With HSE06+D3, we obtain for In$_4$Se$_3$S (P2/m, no. 10) an electron effective mass of 0.15 m0.

Calculations on CoMnTiGe (F-43m, no. 216) with rev-vdW-DF2 (remark: doubtful: it includes the strain energy of another functional's geometry) yield an E$_f$ of -0.48 eV atom⁻¹.

Calculations on HfVCo2Si2 (Pmn21) with WC yield an electronic density of states near the Fermi level (within about 0.4 eV) of 0.790 states/eV per atom.

Calculations on Sc$_4$SbTe$_3$S (Cm, no. 8) with PBEsol yield a mean atomic volume of 24.8 Å^3/atom.

With LDA, we obtain for the (11-20) face of Au$_2$Pd (R-3m, no. 166) (film thickness 7.1 Å) a work function Φ of 5.28 eV.

With LDA, we obtain for a neutral S vacancy defect (VS) (next to 3 Cd and 1 Mg) in Cd$_2$Mg$_2$S$_3$Te (R3m, no. 160) (32-atom host supercell, chemical potentials taken from the elemental phases) (remark: doubtful: it includes the strain energy of another functional's geometry) a formation energy of 3.56 eV.

Calculations on a neutral Ir vacancy defect (VIr) (site 1 of 3) in CuIr$_3$La$_4$ (Pmm2, no. 25) (32 atoms per supercell) with r²SCAN yield an average outward movement of the atoms coordinating the defect site of 0.082 Å and a greatest distance moved by any host atom of 0.221 Å.

With r²SCAN, we obtain for Si$_6$CSn$_5$ (C2, no. 5) an E$_f$ of 0.28 eV atom⁻¹.

With r²SCAN, we obtain for a neutral P vacancy defect (VP) (site 3 of 4) in Ga$_5$In$_2$P$_4$As$_3$ (Cm, no. 8) (28-atom host supercell, chemical potentials taken from the elemental phases) a formation energy of 3.90 eV.

Calculations on the (001) face of GaPdSc (Pnma, no. 62) (film thickness 3.7 Å) with PBEsol+DMFT yield a calculated energy band gap of 0.00 eV.

Calculations on a neutral Cd vacancy (site 4 of 4) in Cd4ZnTe5 (Cm) (30-atom cell, from the pure elements) with PBEsol (remark: doubtful) yield a formation energy of 2.33 eV.

With r²SCAN, we obtain for BiLaBa (I4/mmm, no. 139) an electronic density of states near the Fermi level (within about 0.2 eV) of 1.091 states/eV per atom.

Calculations on a thin film exposing the (100) face of GaPtCoTi (slab thickness of about 10 Å) with PBEsol yield a work function Φ of 4.38 eV.

With r²SCAN, we obtain for Ti3AlP (Cmcm) a θ$_D$ from the mean sound velocity of 505.6 K.

With TM, we obtain for the (11-20) face of silver aluminium diselenide (R-3m, no. 166) (film thickness 5.6 Å) a calculated minimum direct band gap of 1.478 eV. As measured, bulk AgAlSe2 (I-42d) has a band gap of 2.55 eV.

With r²SCAN, we obtain for neutral O in an interstitial position (O$_\text{i}$) in Bi$_2$NiTi$_6$ (P31m, no. 157) (27 atoms per supercell) an electronic density of states near the Fermi level (within about 0.4 eV) of 0.830 states/eV per atom.

Calculations on Al$_5$W (P-1, no. 2) with r²SCAN+SOC yield an electronic density of states near the Fermi level (within about 0.4 eV) of 0.248 states/eV per atom.

With HSE06, we obtain for Pt$_4$Ni$_3$Co (P1, no. 1) a total magnetic moment per atom of 0.82 Bohr magnetons per atom.

Calculations on the (010) face of Sn$_2$Au$_3$Pd$_4$ (C2/m, no. 12) (film thickness 4.1 Å) with WC yield a work function Φ of 4.88 eV.

Calculations on the (100) face of Tc$_2$P$_3$ (C2/m, no. 12) (film thickness 20.4 Å) with r²SCAN yield a surface energy γ of 1.30 J m-2.

With r²SCAN, we obtain for the (100) surface of Fe5Ga (C2/m) (13.8 Å film) a mean NN distance of 2.424 Å, a slab thickness between the outermost nuclei of 12.68 Å and a shortest interatomic distance of 2.296 Å.

Calculations on a (001) film of Pt6Cu5Sb (about 12 Å thick (on the ordered crystal's own axes)) with PBEsol yield a cell length a of 3.966 Å, a cell parameter along the b axis of 7.105 Å, a mean NN distance of 2.608 Å and a geometric thickness (center to center of the outermost atoms) of 10.08 Å.

With MACE-MPA-0 (machine-learned potential), we obtain for Co$_2$RbSe$_2$ (I4/mmm, no. 139) a compression modulus of 32 GPa.

With HSE06, we obtain for the (100) face of NiPtFe$_2$ (I4/mmm, no. 139) (film thickness 3.6 Å) an electronic density of states near the Fermi level (within about 0.2 eV) of 0.352 states/eV per atom, an electron spin polarization in an energy window around E$_F$ of -46.99 % and a maximum site-projected spin moment of 3.468 Bohr magnetons.